According to HSE06@PBE, AuCl [I41/amd] (+1.5% biaxial strain in the (001) plane) has a theoretical lowest direct band-gap energy E_dir of 2.511 eV.
According to HSE03, wurtzite AlAs (at a pressure of 3 GPa) has a theoretical lowest direct band-gap energy E_dir of 2.481 eV. In the lab, AlAs (zincblende, F-43m) at ambient pressure shows a smallest direct gap of 3.03 eV (300 K, excitonic gap, photoluminescence).
According to DFT (r2SCAN), Rb2PbCl6 [P-3m1] has a theoretical lowest direct band-gap energy E_dir of 1.562 eV.
According to DFT (PBEsol), ordered ZnS0.2Se0.4Te0.4 [R3m] has a theoretical lowest direct band-gap energy E_dir of 0.405 eV.
At the DFT-LDA level, H3SBr [R3m] shows a theoretical lowest direct band-gap energy E_dir of 4.357 eV.
According to hybrid DFT (HSE06), Pb2CdS3 [Immm] has a theoretical lowest direct band-gap energy E_dir of 1.769 eV.
According to QSGW, ZnHgSn2O6 [R3] has a theoretical lowest direct band-gap energy E_dir of 2.924 eV.
According to r2SCAN0, MgTiIrAl [F-43m] (under biaxial strain of +0.8% in the (001) plane) has a theoretical lowest direct band-gap energy E_dir of 2.663 eV.
According to HISS, ordered Rb0.5K0.5BrF [Cmcm] (under biaxial strain of +1.5% in the (100) plane) has a theoretical lowest direct band-gap energy E_dir of 4.100 eV.
At the r2SCAN50 level, stibnite Sb2S3 [Pnma] (+4.5% biaxial strain in the (001) plane) (remark: doubtful: the step to a band edge, which was taken from another method's bands, may not hold here) shows a theoretical lowest direct band-gap energy E_dir of 3.660 eV. In experiments on unstrained Sb2S3 (Pnma), the smallest direct gap is 1.72 eV (single crystal, direct, optical absorption).
According to hybrid DFT (HSE06), ZnHfN2 [I-42d] (under biaxial strain of +1.6% in the (001) plane) has a theoretical lowest direct band-gap energy E_dir of 3.914 eV.
According to revTPSS, ScInN2 [I41/amd] (+1.5% biaxial strain in the (001) plane, other dimensions held) has a theoretical lowest direct band-gap energy E_dir of 1.575 eV.
According to DFT (r2SCAN), Na2CaZnF6 [Fm-3m] has a theoretical lowest direct band-gap energy E_dir of 5.203 eV.
According to SCAN0, low-pressure Mg3BN3 has a theoretical lowest direct band-gap energy E_dir of 3.492 eV.
At the r2SCAN+D3(BJ) level, Kr [Pm-3n] (at a pressure of 6 GPa) shows a theoretical lowest direct band-gap energy E_dir of 7.916 eV. In the lab, Kr (solid, Fm-3m) at ambient pressure shows a band gap of 11.6 eV (single crystal).
At the PBEsol+D3 level, KCaBiI6 [P312] shows a theoretical lowest direct band-gap energy E_dir of 2.845 eV.
According to hybrid DFT (HSE06), In4NP2As [P-4m2] has a theoretical lowest direct band-gap energy E_dir of 0.365 eV.
According to hybrid DFT (HSE06), MgNb2O6 [Amm2] has a theoretical lowest direct band-gap energy E_dir of 5.187 eV. Experimentally, MgNb2O6 (Pbcn) has an optical gap of 4.2 eV (single crystal, 15 K, optical absorption edge).
According to GLLB-SC, Ba2HfSe4 [I4/mmm] has a theoretical lowest direct band-gap energy E_dir of 1.575 eV.
At the DFT (PBEsol) level, FrInO2 [I-42d] shows a theoretical lowest direct band-gap energy E_dir of 1.700 eV.
According to LC-ωPBE, K3VO4 [I-42m] (under biaxial strain of +1% in the (001) plane) has a theoretical lowest direct band-gap energy E_dir of 10.69 eV.
At the MS0 level, SrCaCdAsSb [Cmc2_1] (+1% uniaxial deformation along [100]) shows a theoretical lowest direct band-gap energy E_dir of 0.839 eV.
At the DD-r2SCANH level, ordered Cs0.75Rb0.25I [Cmmm] shows a theoretical lowest direct band-gap energy E_dir of 6.505 eV.
According to hybrid DFT (HSE06), Sc2O2S [P-3m1] (in the Sc2O2Se lattice) has a theoretical lowest direct band-gap energy E_dir of 3.744 eV.